Simulation summary

According to WC, CuYP<sub>2</sub> [I-4m2, #119] has a volume of 17.3 Å³/atom. When CuYP2 (Cmme) is measured, the volume is 17.13 Å³/atom (diffraction).
At the PBEsol level, NiIr<sub>2</sub> [Immm, #71] shows a bulk modulus of 338 GPa.
According to HSE06, W2IrCu [Cmmm] (remark: doubtful) has a mean Fermi velocity of 6.167 10⁵ m/s.
At the PBEsol level, SrPd2SiAs [I4mm] shows a lowest optical phonon at the zone centre (negative if imaginary) of 79.58 cm⁻¹.